B2 Co2 La1 in No. 139 / PBEsol / DOS within ~0.2 eV of EF: 0.429 states/eV per atom
ThSb in Fm-3m, (001) surface, 15.7 Å film / r2SCAN+rVV10 / workfunction: 3.49 eV
Cd3Zn2S4Te in Cm / HSE06@PBE / calculated max. energy gap near EF: 1.249 eV / calculated energy gap between occupied and unoccupied states: 1.249 eV
SrS, (001) film, about 9 Å thick / HSE06 / calculated VBM–CBM gap: 3.43 eV
Ba2 O4 Sn1, slab model of the (001) surface, about 13 Å thick, with strontium in place of the outermost barium / LDA / average nearest-neighbor distance: 2.202 Å / minimum distance d_min from a substitution site to any atom in the rest of the slab: 2.676 Å
Mo1 P1 in No. 38, neutral P self-interstitial (Pᵢ), +2% biaxial (101̄0) strain, 32-atom supercell, P-rich conditions / MACE-MPA-0 (machine-learned potential) / E_form: 3.03 eV
C1 Hf3 N3 Zr1 in No. 25, neutral N-site vacancy (V_N) (site 2 of 3), 32 atoms/cell / PBEsol / average outward movement of the atoms coordinating the defect site: 0.063 Å / largest displacement magnitude among host-lattice atoms: 0.087 Å
As3 In6 P2 Sb1 in No. 8 / PET-MAD-S 1.6 (machine-learned potential) / ΔHf: -0.33 eV per atom
Ag1 Cl6 Cs1 In1 Rb1 in No. 216 / PBE / density ρ: 3.645 g/cm³ / average nearest-neighbor distance: 2.818 Å / lattice parameter a: 10.60 Å / average distance between Cs and its 12 nearest neighbours: 3.749 Å / average distance between Rb and its 12 nearest neighbours: 3.749 Å
Al1 Ga1 P1 Sb1 in No. 8, neutral Sb-site vacancy (V_Sb), -1.5% biaxial strain in the (101̄0) plane of the ordered structure, 36-atom supercell, referenced to the pure elements / LDA (remark: doubtful: it includes the strain energy of another functional's geometry) / E_form: 2.24 eV
ordered W₀.₅Mo₀.₅Se₂ in No. 59, two-dimensional (2D) nanosheet, 1L nanosheet / PBE0@PBE / VBM depth below vacuum: 5.73 eV
B1 Be1 Zr1 in No. 187, Sc atom occupying a Zr lattice site (Sc_Zr), on 1 of 8 sublattice sites / r2SCAN / substitution energy E_sub: 0.88 eV
AgCuAl2 in P-6m2, (11-20) surface, 5.7 Å film / PBEsol / average nearest-neighbor distance: 2.491 Å / height difference between the highest and lowest nuclei in the film: 4.284 Å / minimum interatomic distance: 2.437 Å
Ag1 As1 K2 in No. 63 / SevenNet-l3i5 (machine-learned potential) / atomic volume: 30.9 Å³/atom [lab value: Ag1 As1 K2 (C2221): volume 29.86 Å³/atom (diffraction)]
ordered Sn₀.₅Ge₀.₅O₂ in No. 31 / PBEsol / atomic volume: 10.8 Å³/atom
Cs2Pb2Cl3IBr2 in Pmm2 / PBE / calculated VBM–CBM gap: 1.60 eV
W3Ge2Si4 in C2/m / rSCAN (remark: doubtful) / DOS within ~0.2 eV of EF: 0.093 states/eV per atom
tetragonal Cu₂HgI₄(101) surface, 11.1 Å thin film / LDA / VBM depth below vacuum: 5.43 eV
Ni6 Se2 Si1(100) surface in No. 107, 3.5 Å thin film / PBE / workfunction: 4.43 eV
Ba1 Mn2 Sb2 in No. 139 / TPSS / maximum atom-resolved spin moment: 3.597 μB [lab value: ordered moment 3.83 μB (tetragonal ThCr2Si2-type, single crystal, for Mn, 6 K, single-crystal neutron diffraction)]
Au1 Bi1 Cu1 Sn1 in No. 156 / PBE / lattice parameter a: 4.445 Å / unit cell dimension c: 5.373 Å
Ba1 Ca1 H6 Li2 in No. 225 / r2SCAN / atomic volume: 11.2 Å³/atom
Fe1 Li1 O2 in No. 141 / PBEsol / atomic volume: 8.1 Å³/atom
NbWS4 in Cm, sheet, 1 layer / LDA / workfunction: 6.13 eV